Simulation summary

With r2SCAN, we obtain for Au1 Cs1 F6 [F-43m, cubic] a calculated energy gap of 3.11 eV.

Calculations on ordered LiIn$_{0.5}$Ga$_{0.5}$Te$_2$ [I-4, tetragonal] with HSE06 yield a calculated energy gap of 2.47 eV.

Calculations on Hf1 O3 Zn1 [R3c, rhombohedral] with HSE06 yield a calculated energy gap of 5.38 eV.

With HSE06, we obtain for Ag1 I6 Pd1 Rb2 [P2$_1$/c, monoclinic] a calculated energy gap of 0.00 eV.

With HSE06, we obtain for hexagonal FeInO$_3$ [P6$_3$/mmc, hexagonal] a calculated energy gap of 3.09 eV.

With HSEsol, we obtain for KSbSe2 [P-1] a calculated energy gap of 2.05 eV.

With r2SCAN+rVV10, we obtain for YScSb [P4/nmm] a calculated energy gap of 0.00 eV.

With r2SCAN, we obtain for Al1 O4 Ta1 [P2$_1$/c, monoclinic] a calculated energy gap of 2.93 eV.

Calculations on F4 Li2 Mg1 [Imma, orthorhombic] with HSE06 yield a calculated energy gap of 9.84 eV.

Calculations on Al1 Li1 Rb2 Sb2 [Ibam, orthorhombic] with PBE yield a calculated energy gap of 1.20 eV.

Calculations on K$_2$MgMo$_2$O$_8$·2H$_2$O [P-1, triclinic] with r2SCAN yield a calculated energy gap of 4.81 eV.

With HSE06, we obtain for Cu1 S3 Sc1 Sr1 [Cmcm, orthorhombic] a calculated energy gap of 1.87 eV. In experiments on it, the band gap is 2.24 eV (powder, diffuse reflectance).

Calculations on K2W3Mo3Se6 [P-6] with r2SCAN+rVV10 yield a calculated energy gap of 0.32 eV.

With HSE06, we obtain for Al2 Mg1 O4 [Cmcm, orthorhombic] a calculated energy gap of 7.13 eV.

With r2SCAN+rVV10, we obtain for Cl8 Fe3 [P-3m1, trigonal] a calculated energy gap of 0.00 eV.

Calculations on Br1 Hg1 I1 [Pmmn, orthorhombic] with HSE06 yield a calculated energy gap of 1.98 eV. Measurements on Br1 Hg1 I1 (alloy, Cmc21) find a band gap of 2.7 eV (approximate absorption edge from UV-vis diffuse reflectance).

Calculations on Ba1 P2 S4 Si3 [P2$_1$, monoclinic] with HSE06 yield a calculated energy gap of 2.22 eV.

Calculations on Na3BaBiO5 [C2/m] with r2SCAN+rVV10 yield a calculated energy gap of 1.90 eV.

Calculations on Ba1 Co4 O7 Sn1 [F-43m, cubic] with r2SCAN+U yield a calculated energy gap of 1.17 eV.

With PBE, we obtain for Mn2 N1 Zn2 [I4/mmm, tetragonal] a calculated energy gap of 0.00 eV.

Calculations on O2 Po1 [Fm-3m, cubic] with r2SCANh yield a calculated energy gap of 2.57 eV.

With r2SCAN, we obtain for K4 S3 Zn1 [Cm, monoclinic] a calculated energy gap of 2.60 eV.

Calculations on B2 Eu1 Rh2 [I4/mmm, tetragonal] with PBE yield a calculated energy gap of 0.00 eV.

Calculations on Mg4CdS5 [I4/mmm] with DD-r2SCANH with spin-orbit coupling yield a calculated energy gap of 2.91 eV.